Computed values

* Ga2AlSbAs2 (C222): optB88-vdW (remark: doubtful: it includes the strain energy of another functional's geometry) formation energy from the elements 0.02 eV per atom
* ordered In0.2Ga0.8As0.4Sb0.6 (R3m), uniaxial [0001] strain of +0.75%: MS-PBEl density of electronic states g(E) within roughly 0.2 eV on either side of the Fermi level 0.027 states/eV per atom
* Sr3InO (Pm-3m), +1% isotropic strain within the (001) plane: HSE03 density of electronic states g(E) within roughly 0.2 eV on either side of the Fermi level 0.732 states/eV per atom, E(ε) − E(0) 0.528 meV/atom, mean biaxial stress (tension positive) 0.304 GPa
* RbNaZnS2 (C2/c): SevenNet-0 (machine-learned potential) atomic volume 26.2 Å³ per atom
* ordered MoGe0.5Si1.5 (Pmm2), cell parameters taken from Ti2GeSi3: LDA (VWN) calculated band gap 0.00 eV
* LaPd3Au2 (P6/mmm): MS-B86bl atomic volume 19.2 Å³ per atom
* Zr2IrCo3 (R-3m): PBEsol lowest zone-centre optic mode frequency (negative when imaginary) 61.73 cm-1
* Ba3As2P4N8O6 (P-1): PBEsol polycrystalline shear modulus in the Voigt-Reuss-Hill approximation 46.54 GPa, Hill Young's modulus EH 117.3 GPa, largest normal-mode wavenumber at the simulation cell's Brillouin-zone center 1152 cm-1, alloy formation enthalpy from the P-3 parent compounds Ba3P6N8O6 and Ba3As6N8O6 -1.074 meV/atom, VRH Poisson's ratio 0.260, speed of sound (longitudinal, polycrystalline) 5.490 km/s
* BaLu2O4 (Fd-3m): r2SCAN lowest zone-centre optic mode frequency (negative when imaginary) 85.36 cm-1, lattice thermal conductivity (κxx + κyy + κzz)/3 at 300 K 7.803 W/(m K), average lattice thermal conductivity of the isotopically pure crystal at 300 K 7.811 W/(m K)
* NiCu (I41/amd), cell parameters taken from AuCu: PBEsol density of electronic states g(E) within roughly 0.2 eV on either side of the Fermi level 1.614 states/eV per atom, ⟨vF⟩ 1.748 10⁵ m/s, near-EF spin polarization -67.98 %, largest local spin magnetic moment μ_spin 0.442 μB, polarization-averaged intraband plasma energy 4.434 eV, intraband plasma frequency ωp (E ∥ ab) 4.472 eV
* PtTe (R-3m), uniaxial [1-100] strain of -2.4%: rev-vdW-DF2 atomic volume 23.9 Å³ per atom [lab value: unstrained PtTe (R-3m): volume = 22.65 Å³/atom (diffraction)]
* CoCu2 (C2/m), cell parameters taken from IrCu2: r2SCAN (remark: without LO-TO splitting) highest optical phonon frequency at Γ 232 cm-1